First-principles data

- cubic FeS2: HSE06 (remark: of the electrons alone, at long wavelengths) index of refraction 3.10, n_max − n_min 0.000 [measured: refractive index 2.6 (at 550 nm)]
- gadolinium orthoferrite (FeGdO3): B3LYP high-frequency relative permittivity 5.42
- H2O4PRb (I-42d): PBEsol volume per atom 13 A^3/atom [measured: H2O4PRb (Fdd2): volume 13.04 Å³/atom (diffraction)]
- calcite-type BFeO3 (R-3c): revTPSS local spin moment on Fe 3.79 Bohr magnetons [measured: ordered moment 4.7 μB (for Fe, 77 K)]